DFT results

BaH2Cu3V2O10 in C2/m, +2% biaxial strain in the (010) plane
functional: GGA-PBEsol
lattice constant a: 10.39 Å
unit cell dimension b: 5.835 Å
length of lattice vector c: 7.944 Å
ρ_calc: 4.668 g cm⁻³
⟨dNN⟩: 1.636 Å
shortest Cu nearest-neighbour distance: 1.904 Å
measured: BaH2Cu3V2O10 (C2/m): a = 10.271, b = 5.911, c = 7.711 Å (on the paper's own axes); unstrained BaH2Cu3V2O10 (vesignieite, C2/c): density 4.69 g/cm³ (X-ray density)

rock salt NaBr in Fm-3m, cubic, -1.2% biaxial strain in the (001) plane
functional: PBE+D3(BJ)
remark: without LO-TO splitting
ω_max(Γ): 160 1/cm
measured: NaBr (Fm-3m): highest zone-centre phonon 135 cm⁻¹ (film, far-infrared transmission)

W2Mo in Fmmm, orthorhombic, +1.5% uniaxial strain along [100]
functional: GGA-PBEsol
mean density of states in a window of roughly ±0.2 eV centred on EF: 0.528 states/eV per atom

Hf7CN6 in R-3m, rhombohedral, -1% biaxial strain in the (0001) plane
functional: r²SCAN
lattice strain Δd/d0 of the (0001) planes: 0.810 %

Fe2Si5 in P4/mmm, tetragonal, -1.5% biaxial strain in the (001) plane
functional: GGA-PBE
volume per atom: 12.9 Å^3/atom

Ge3N2O3 in Cmc21
functional: r²SCAN
me*: 0.23 m₀

Pb2BiTaO6 in P4/mmm
functional: r²SCAN
volume per atom: 15.2 Å^3/atom

W3ReSe8 in Pmm2, orthorhombic
functional: PBE+D3(BJ)
volume per atom: 19.8 Å^3/atom

Al4Sb3As in P-43m
functional: GGA-PBE
remark: without LO-TO splitting
ω_max(Γ): 342 1/cm

corundum-type Ti2O3 in R-3c, rhombohedral
functional: r²SCAN
remark: doubtful
mean density of states in a window of roughly ±0.2 eV centred on EF: 0.273 states/eV per atom

MoReS4 in Pm, monoclinic, -1% uniaxial strain along [100]
functional: r2SCAN+D3(BJ)
lattice constant a: 5.468 Å
unit cell dimension b: 3.158 Å
length of lattice vector c: 6.393 Å
ρ_calc: 6.441 g cm⁻³
⟨dNN⟩: 2.379 Å
shortest S nearest-neighbour distance: 2.358 Å

CdAuSb in P4/nmm
functional: GGA-PBEsol
calculated band gap Eg: 0.00 eV

cubic perovskite CaHfO3
functional: r²SCAN
me*: 0.51 m₀

InSe in I4/mcm
functional: GGA-PBE
remark: doubtful: it includes the strain energy of another functional's geometry
formation energy: -0.44 eV atom⁻¹
measured: InSe (phase not stated): formation enthalpy -28 kcal/mol, or -0.607 eV/atom (298 K)

HfNbN2 in P-6m2, hexagonal
functional: GGA-PBEsol
mean density of states in a window of roughly ±0.2 eV centred on EF: 0.411 states/eV per atom
Fermi-surface average of vF: 3.602 10⁵ m/s

CdHgCl2Br2 in P21/m, monoclinic, +1.6% uniaxial strain along [010], other dimensions held
functional: PBE+D3(BJ)
⟨dNN⟩: 2.698 Å
shortest Cd nearest-neighbour distance: 2.660 Å
longest Cd–neighbour distance in the first coordination sphere: 2.807 Å